Computed values

* RbMnF$_{3}$ in P6$_{3}$/mmc, #194: r2SCAN+U density 3.78 g/cm³, decomposition energy ΔE$_{d}$ (compound minus competing phases) 123 meV per atom [lab value: RbMnF3 (cubic perovskite, Pm-3m): density = 4.317 g/cm³ (300 K, X-ray density)]
* CoO in P6$_{3}$/mmc, #194: r2SCAN+U atomic volume 9.7 Å3/atom [lab value: CoO (Fm-3m): volume = 9.71 Å³/atom (diffraction)]
* Lu$_{2}$MgSe$_{4}$ in Cmmm, #65: DFT (r2SCAN) E$_{f}$ -1.82 eV atom⁻¹
* Li$_{3}$BaF$_{5}$ in R3m, #160: DFT (r2SCAN) net magnetization 0.00 μB/atom
* TiFeSb in P4/nmm, #129, nonmagnetic calculation: r2SCAN+rVV10 density 7.67 g/cm³, cohesive energy E$_{c}$ 4.44 eV atom⁻¹, DOS at the Fermi level 0.854 per eV per atom
* TiSeBr in Pm, #6: DFT (r2SCAN) largest local moment 0.89 μB, abs(P(E$_{F}$)) 100 %
* KSbO3 in Fd-3m: hybrid DFT (HSE06) calculated smallest direct gap 3.42 eV
* Fe4Ni5Ge3 in P4/mmm: DFT (r2SCAN) atomic volume 11.7 Å3/atom
* LaBi$_{2}$O$_{4}$I in P4mm, #99: r2SCAN+rVV10 E$_{f}$ -1.97 eV atom⁻¹
* VOsSi in Pnma: DFT (r2SCAN) atomic volume 13.9 Å3/atom
* BaPbF6 in R-3: DFT (r2SCAN) atomic volume 15.0 Å3/atom [lab value: BaPbF6 (R-3m): volume = 15.08 Å³/atom (diffraction)]
* RuGa$_{2}$ in Fddd, #70: DFT (PBE) density 9.22 g/cm³, decomposition energy ΔE$_{d}$ (compound minus competing phases) -52 meV per atom, cohesive energy E$_{c}$ 4.39 eV atom⁻¹